Calculated properties

revPBE run on rhombohedral CrBr3 (remark: it relaxed far from the starting structure) finished: highest Γ-point phonon frequency including LO-TO splitting = 286 cm^-1
B3LYP run on monoclinic RbPb2Cl5 (space group P21/c) finished: computed Eg^dir = 4.88 eV [lab value: band gap = 4.83 eV (monoclinic)]
HSE06+D3 run on scacchite (MnCl2) (space group R-3m) (remark: D3 may have made this false) finished: unit cell dimension a = 3.658 angstrom, lattice parameter c = 17.208 angstrom [lab value: a = 3.711, c = 17.59 Å (scacchite, rhombohedral)]
vdW-DF-cx run on monoclinic Cu6Sn5 (space group C2/c) finished: unit cell dimension a = 11.008 angstrom, unit-cell parameter b = 7.274 angstrom, lattice parameter c = 9.778 angstrom, beta = 98.54 ° [lab value: a = 11.022, b = 7.282, c = 9.827 Å (on the paper's own axes)]
AM05 run on tetragonal LaCoGe3 (space group I4mm) finished: unit cell dimension a = 4.295 angstrom, lattice parameter c = 9.775 angstrom [lab value: a = 4.351, c = 9.872 Å (tetragonal BaNiSn3 type, 300 K, powder X-ray diffraction)]
PET-OMat (a learned potential that was trained on PBE), at its own relaxed structure and not DFT's run on rhombohedral RbBO2 (space group R-3c) finished: formation energy from the elements = -2.27 eV/atom [lab value: formation enthalpy = -232 kcal/mol (298 K)]
r²SCAN+D3 run on benitoite (BaTiSi3O9) finished: elastic tensor component C33 = 226 GPa, elastic tensor component C44 = 59.3 GPa, elastic tensor component C66 = 64.0 GPa
PBE+D3 run on zinc-blende CdTe (remark: without LO-TO splitting) finished: highest phonon wavenumber at q = 0 (without LO–TO splitting) = 141 cm^-1 [lab value: highest zone-centre phonon = 141 cm⁻¹ (Raman scattering)]
LDA run on Cu3Au-type PdCu3 finished: formation energy from the elements = -0.09 eV/atom
PBE run on rhombohedral LaAlO3 (space group R-3c) finished: shear modulus of a randomly oriented polycrystal = 95.7 GPa, polycrystalline Young's modulus E = 244 GPa, Poisson coefficient ν in the isotropic approximation = 0.275, elastic tensor component C11 = 319 GPa, elastic tensor component C12 = 129 GPa, elastic tensor component C13 = 93.4 GPa [lab value: C11 = 337 GPa (Brillouin scattering and ultrasound), C12 = 151 GPa (Brillouin scattering and ultrasound), C13 = 93 GPa (Brillouin scattering and ultrasound)]
r²SCANh run on monoclinic SmNbO4 (space group C2/c) (remark: 4f levels left out) finished: computed energy gap = 5.07 eV [lab value: band gap = 4.95 eV (monoclinic fergusonite, powder, UV-vis diffuse reflectance)]
HSE06 run on orthorhombic CaGa2O4 (space group Pna21) finished: computed energy gap = 4.86 eV
PBE run on spinel CdCr2Se4 finished: cell volume per atom = 22.9 Å³ per atom [lab value: volume = 22.12 Å³/atom (diffraction)]
SCAN run on alpha-Zn3P2 (space group P42/nmc) finished: formation energy from the elements = -0.23 eV/atom [lab value: formation enthalpy = -160 kJ/mol, or -0.33 eV/atom (298 K, thermochemical tables)]
HSE06 with spin-orbit coupling run on K2Ce(PO4)2 (space group I41/amd), on the r2SCAN structure finished: computed Eg^dir = 3.03 eV [lab value: K2Ce(PO4)2 (P21/c): band gap = 2.46 eV (optical absorption)]
RPBE run on orthorhombic ZrSnS3 (space group Pnma) (remark: it relaxed far from the starting structure) finished: cell volume per atom = 35.3 Å³ per atom [lab value: volume = 23.63 Å³/atom (295 K, diffraction)]
PBE+D3 run on klockmannite CuSe (space group P63/mmc) finished: cell volume per atom = 19.6 Å³ per atom [lab value: volume = 19.31 Å³/atom (diffraction)]
SCAN run on Na3AlF6 (space group P21/c) finished: unit cell dimension a = 5.321 angstrom, unit-cell parameter b = 5.549 angstrom, lattice parameter c = 9.281 angstrom, beta = 124.51 ° [lab value: a = 5.392, b = 5.601, c = 7.756 Å (monoclinic alpha phase, powder, 5 K, P21/n setting, neutron diffraction, on the paper's own axes)]
LAK run on hexagonal P4O10 (space group R3c) finished: cell volume per atom = 13.6 Å³ per atom [lab value: volume = 14.48 Å³/atom (diffraction)]
r²SCAN+rVV10 run on CdCl2-type NiI2 finished: cell volume per atom = 29.2 Å³ per atom
r2SCAN run on rock-salt NaF (space group Fm-3m) finished: cohesive energy = 3.93 eV/atom [lab value: cohesive energy = 182 kcal/mol, or 3.95 eV per atom (six-coordinate structure)]
PBE0 run on tetragonal LuNi2B2C (space group I4/mmm) finished: net spin moment = 0.00 μB/atom
HSE06 run on kesterite Cu2ZnSnS4 finished: cell volume per atom = 20.2 Å³ per atom [lab value: volume = 20.02 Å³/atom (293 K, diffraction)]
r²SCAN+rVV10 run on Ba2BiFeS5 (space group Pnma) finished: longitudinal sound velocity = 3.61 km s⁻¹, shear sound velocity = 2.06 km s⁻¹, TD = 226 K
PET-OMATPES (a learned potential that was trained on r²SCAN), at its own relaxed structure and not DFT's run on ReSi (space group P213) finished: formation energy from the elements = -0.28 eV/atom [lab value: formation enthalpy = -52.7 kJ/mol (cubic, 298 K, uncertainty 20.9 kJ/mol)]
PBE+D3 run on Ba3MgSb2O9 (space group P63/mmc) finished: static dielectric constant κ = 20.1 [lab value: static permittivity = 21.5 (ceramic, at 5.1 GHz)]
r2SCAN run on body-centered cubic Ba finished: shear modulus of a randomly oriented polycrystal = 5.87 GPa, polycrystalline Young's modulus E = 14.3 GPa, Poisson coefficient ν in the isotropic approximation = 0.219, elastic tensor component C11 = 12.6 GPa, elastic tensor component C33 = 12.6 GPa [lab value: shear modulus = 4.86 GPa (bcc, 298 K, annealed), Young's modulus = 12.7 GPa (bcc), Poisson's ratio = 0.276 (bcc (A2)), C11 = 12.6 GPa (single crystal)]
AM05 run on crednerite (CuMnO2) finished: computed energy gap = 0.47 eV
revTPSS run on 1T-TiS2 finished: unit cell dimension a = 3.391 angstrom, lattice parameter c = 5.947 angstrom [lab value: a = 3.41 Å (CdI2 type)]
SCAN run on hexagonal TiMn2 (space group P63/mmc) (remark: in its own antiferromagnetic order) finished: net spin moment = 0.00 μB/atom
r²SCAN0 run on rock-salt KF finished: static dielectric constant κ = 5.3 [lab value: static permittivity = 5.46 (tabulated)]
PBE0 run on half-Heusler MnNiSb (space group F-43m) finished: unit cell dimension a = 5.925 angstrom [lab value: a = 5.92 Å (diffraction)]